DFT results

compound; symmetry; system; method; volume [Å³/atom]; experiment
tetragonal Fe5Cu2Ag2NaSe10; No. 82; -; r²SCAN+U; 23.7; -
hexagonal CoAl2 intermetallic; No. 189; ISPIN = 1; r²SCAN; 12.8; -
tetragonal Ga2SiN3; No. 119; -; r²SCAN; 10.9; -
hexagonal SnSc2SiSe6; No. 193; -; r²SCAN+rVV10; 26.5; -
orthorhombic zirconium; No. 69; ISPIN = 1; r²SCAN; 23.3; Zr (Im-3m): volume 23.72 Å³/atom (diffraction)
monoclinic FeNiCuKrS4; No. 11; -; r²SCAN+rVV10; 20.1; -
triclinic rhodium molybdenum telluride RhMo2Te4; No. 1; -; HSE06+D3; 23.1; -
trigonal scandium indium nitride ScIn2N3; No. 156; -; r²SCAN; 15.1; -